First-principles data

Q: What does PET-OMAD-S (machine-learned potential) give for ordered Al0.25Ga0.75P0.75As0.25 (Pm, monoclinic)?
A: The volume is 20.8 Å³/atom.

Q: What does PET-MAD-S 1.6 (machine-learned potential) give for Sn2Si3C3 (Pm) (-0.5% biaxial strain in the (100) plane)?
A: The volume is 15.6 Å³/atom.

Q: What does CHGNet 0.3.0+D3(BJ) (machine-learned potential) give for Y2SiMoO8 (I-4, tetragonal)?
A: The volume is 11.7 Å³/atom.

Q: What does r2SCAN give for ordered GeS0.2Se0.2Te0.6 (Cm, monoclinic) (biaxially strained by -1% in the (001) plane)?
A: The volume is 25.6 Å³/atom.

Task: estimate the MACE-MPA-0 (machine-learned potential) result for Co2TaP2 (P-3m1, trigonal).
Answer: volume 13.0 Å³/atom

Task: estimate the Stillinger-Weber (force field) result for wurtzite CdS (biaxially strained by +1.5% in the (11-20) plane).
Answer: volume 25.4 Å³/atom
Measurements on unstrained CdS (P63mc) find a volume of 25.12 Å³/atom (diffraction).

Q: What does PET-MAD-S 1.6 (machine-learned potential) give for ordered Ga0.75Al0.25P (Amm2, orthorhombic)?
A: The volume is 20.3 Å³/atom.

Q: What does SCAN+rVV10 give for AlGaInN3 (P3m1, trigonal)?
A: The volume is 12.3 Å³/atom.

Q: What does optB88-vdW give for Cs2KRbCa4Sb4 (I4mm)?
A: The volume is 41.7 Å³/atom.

Q: What does PET-OMat-S (machine-learned potential) give for ordered Zr0.5Ti0.5N (R-3m, rhombohedral)?
A: The volume is 10.9 Å³/atom.

Task: estimate the PBEsol result for MoZnN2 (P63/mmc, hexagonal) (biaxially strained by -0.75% in the (10-10) plane).
Answer: volume 9.5 Å³/atom

Q: What does N12 give for Ag5CuHf6 (Cmm2, orthorhombic)?
A: The volume is 18.6 Å³/atom.